Calculated properties

According to HSE06+D3, CuSi2P3 (space group Cmc21) has a V/N of 17.3 A^3/atom.
At the r²SCAN level, potassium bromoplatinate (K2PtBr6) (space group I4/m) shows a V/N of 30.9 A^3/atom. In the lab, K2PtBr6 (Fm-3m) shows a volume of 30.80 Å³/atom (diffraction).
At the r2SCAN+rVV10 level, TlInSe2 (space group C2/m) shows a V/N of 26.5 A^3/atom. In experiments on TlInSe2 (I4/mcm), the volume is 27.90 Å³/atom (diffraction).
According to r2SCAN+rVV10, La2GeBr2 (space group P-3m1) has a V/N of 33.3 A^3/atom.
According to r2SCAN+rVV10, InNb6Te8 (space group P-3) has a V/N of 24.3 A^3/atom.
At the r²SCAN level, SrZrV2O8 (space group I-4) shows a V/N of 11.8 A^3/atom.
According to r²SCAN, Tm4RhHg2Zn (space group I4/mmm) has a V/N of 22.1 A^3/atom.
At the r²SCAN level, HfO2 (space group C2/m) shows a V/N of 14.5 A^3/atom. Measurements on HfO2 (P21/c) find a volume of 11.53 Å³/atom (diffraction).
According to rev-vdW-DF2, Rb2O (space group P42/mnm) has a V/N of 30.4 A^3/atom. In the lab, Rb2O (Fm-3m) shows a volume of 25.52 Å³/atom (diffraction).
At the r²SCAN level, Pb4MgIn2O8 (space group P-1) shows a V/N of 16.6 A^3/atom.
At the r²SCAN level, K2ZrAs2O6 (space group R-3m) shows a V/N of 15.7 A^3/atom.
At the r²SCAN level, LiMg3In2 (space group P4/mmm) shows a V/N of 21.8 A^3/atom.
According to r²SCAN, CaSn2Cl6 (space group P-31m) has a V/N of 30.8 A^3/atom.
At the r²SCAN level, Ho2AgBiO6 (space group R3) shows a V/N of 14.6 A^3/atom.
According to r²SCAN, ZrCu2P2 (space group P-3m1) has a V/N of 15.4 A^3/atom.
At the r2SCAN+rVV10 level, BaSnGe3O9 (space group P-6c2) shows a V/N of 15.1 A^3/atom. In experiments on it, the volume is 15.04 Å³/atom (diffraction).
At the r²SCAN level, Na3Mg(CO3)2Cl (space group Fd-3) shows a V/N of 13.2 A^3/atom. Experiment gives Na3Mg(CO3)2Cl (Fd-3) a volume of 13.39 Å³/atom (diffraction).
According to GGA-PBE, Ru2BeAl (space group Fm-3m) has a V/N of 12.3 A^3/atom.
According to HSE, KBaInAs2 (space group Ima2) has a V/N of 33.2 A^3/atom.
According to r2SCAN+rVV10, LaY2IrCl3 (space group P21/m) has a V/N of 27.9 A^3/atom.
At the r²SCAN level, Th2HfGe2 (space group P4/mbm) shows a V/N of 24.3 A^3/atom.
According to GGA-PBEsol, RaSrSb (space group I4/mmm) has a V/N of 40.8 A^3/atom.
At the GGA-PBEsol level, PdBeSi (space group F-43m) shows a V/N of 14.0 A^3/atom.
At the r²SCAN level, yttrium sulfide fluoride (YSF) (space group P-62m) shows a V/N of 16.4 A^3/atom. Experiment gives YSF (P63/mmc) a volume of 19.75 Å³/atom (diffraction).
According to r²SCAN, BaCuInS3 (space group Cmcm) has a V/N of 22.2 A^3/atom.
According to r2SCAN+rVV10, ZnSe7 (space group C2) has a V/N of 25.6 A^3/atom.
At the GGA-PBEsol level, Li2NiGa (space group F-43m) shows a V/N of 12.2 A^3/atom.
According to r2SCAN+rVV10, La2Al2Cl (space group R-3m) has a V/N of 25.8 A^3/atom.
According to r2SCAN+rVV10, TlSnS (space group P-3m1) has a V/N of 33.4 A^3/atom.
According to r²SCAN, Zr5Sb4 (space group P63/mcm) has a V/N of 22.2 A^3/atom.
At the r2SCAN+rVV10 level, Hg2Mo3Te3 (space group Cmcm) shows a V/N of 27.1 A^3/atom.
According to r2SCAN+rVV10, Hg3SbO2F6 (space group R-3m) has a V/N of 15.8 A^3/atom.